Hf3C2N (space group Immm) | SevenNet-0 (machine-learned potential) (remark: without LO-TO splitting) | top zone-centre optical mode: 568 cm^-1
WSSe (space group Cm), 2D sheet, thickness of 2 layers | rev-vdW-DF2 (remark: doubtful) | IP: 5.26 eV
B20 MnSi(001), 9.1 Å thick | LDA (remark: doubtful: it includes the strain energy of another functional's geometry) | surface energy γ: 2.52 J m-2
RuNiAl$_2$ (space group P4/mmm) | PBEsol | formation energy from the elements: -0.69 eV per atom
ordered Hf$_{0.5}$Ti$_{0.5}$O$_2$, (100) slab, around 8 angstroms thick, outermost oxygen swapped out for sulfur | PBEsol | IP: 7.33 eV
HfTi3O8 (space group P2/m) | HSE06 | theoretical widest gap in the density of states around E$_F$: 3.489 eV | theoretical occupied-unoccupied gap: 3.489 eV
B2 YCu(110), 12.1 Å thick | PBEsol | surface energy γ: 1.21 J m-2
CdSnHg$_2$Te$_2$S$_2$ (space group P4/mmm) | r2SCAN | density of states N(E) averaged over approximately E$_F$ ± 0.4 eV: 0.246 states/eV per atom
LaSbTe(100) (space group P4/nmm), 8.8 Å thick | PBE | IP: 4.43 eV
Nb6As5P (space group C2), Ge substituting for As (site 1 of 3), 1 in 15 | rev-vdW-DF2 (remark: doubtful: it includes the strain energy of another functional's geometry) | ΔE$_{sub}$: 0.89 eV
GeBi2Te4 (space group R3m), sheet, 1 layer | LDA (remark: doubtful) | IP: 4.88 eV
PdNiSi$_2$(100) (space group Pmn2$_1$), 5.1 Å thick | PBE (remark: doubtful: it includes the strain energy of another functional's geometry) | surface energy γ: 1.46 J m-2
Ti$_4$ZnSnN$_2$ (space group P-6m2), neutral N-site vacancy (VN), 32-atom supercell | rev-vdW-DF2 | density of states N(E) averaged over approximately E$_F$ ± 0.4 eV: 0.609 states/eV per atom
PtPd$_3$Ni$_2$Si$_3$(010) (space group Amm2), 10.6 Å thick | PBEsol | average nearest-neighbor distance: 2.335 Å | z$_{max}$ − z$_{min}$ of the slab's atomic positions: 9.370 Å | minimum atomic pair distance r$_{min}$: 2.272 Å
Li$_{16}$Nb$_2$P$_8$O (space group R-3) | PBEsol | density: 2.198 g/cm^3 | average nearest-neighbor distance: 2.335 Å | a-axis lattice constant: 7.011 Å | lattice parameter c: 29.84 Å | average nearest-neighbor distance around Nb (CN = 4): 2.362 Å
Mn$_9$InGa$_2$ (space group P-62m) | r2SCAN | magnetic moment: 2.14 μB per atom
ordered GaTe$_{0.5}$Se$_{0.5}$ (space group P-3m1), 2D sheet, thickness of 4 layers | PBE+D3(BJ) | IP: 4.74 eV
BiScSTe2 (space group R3m), neutral Bi vacancy (site 1 of 2), 30-atom cell, from the pure elements | LDA (remark: doubtful: it includes the strain energy of another functional's geometry) | E$_{form}$: 1.48 eV
PdNiAlBi(110) (space group Pmn2$_1$), 10.5 Å thick | PBE | density of states N(E) averaged over approximately E$_F$ ± 0.2 eV: 0.446 states/eV per atom
Li$_4$NF (space group I4$_1$/a) | PBEsol+D3 | effective mass of electrons: 0.47 m₀
RhF$_3$(11-20) (space group R-3c), 7.3 Å thick | BLYP (remark: doubtful: it includes the strain energy of another functional's geometry) | surface energy γ: 1.07 J m-2
trigonal Pb3SSeTe (space group No. 156), (11-20) facet, 6.4 Å thick layer | MACE-MPA-0 (machine-learned potential) | surface energy γ: 0.36 J m-2
Ga$_2$AlAs$_2$Sb(100) (space group Pmn2$_1$), 4.1 Å thick | HSE06@PBE | electron affinity (EA): 3.37 eV
Hf3WO8 (space group P-4m2) | PBEsol | formation energy from the elements: -2.98 eV per atom
SiO$_2$(010) (space group Pna2$_1$), 10.7 Å thick | PBEsol (remark: doubtful: it includes the strain energy of another functional's geometry) | surface energy γ: 2.01 J m-2 [expt.: SiO2 (amorphous): mean surface energy = 0.26 J/m² (296 K, total surface energy (enthalpy), heat of solution)]
PbHfO$_3$ (space group Amm2) | HSE06@PBE | theoretical bandgap energy: 3.67 eV [expt.: PbHfO3 (perovskite, Pbam): band gap = 3.4 eV (optical measurement)]
MgGeN2 (space group P3m1), neutral Ge-on-Mg antisite, 36-atom cell | PBE (remark: doubtful) | net μ$_{spin}$ per cell: 0.245 μ_B | largest on-site spin moment: 0.022 μ_B
RbZnCl$_3$ (space group P6$_3$/mmc) | PBEsol | theoretical bandgap energy: 4.09 eV
YAuGe (space group P63mc), (11-20) surface, 6.7 Å film | PBE | surface energy γ: 1.23 J m-2
AgGaTe$_2$ (space group I-42d) | LDA | cell volume per atom: 29.0 Å³ per atom [expt.: volume = 29.51 Å³/atom (diffraction)]
CrTiHfN$_3$(110) (space group I4mm), 4.3 Å thick | PBEsol | surface energy γ: 1.41 J m-2
TiPtSi$_2$(010) (space group Pmc2$_1$), 14.0 Å thick | r2SCAN | density of states N(E) averaged over approximately E$_F$ ± 0.2 eV: 0.529 states/eV per atom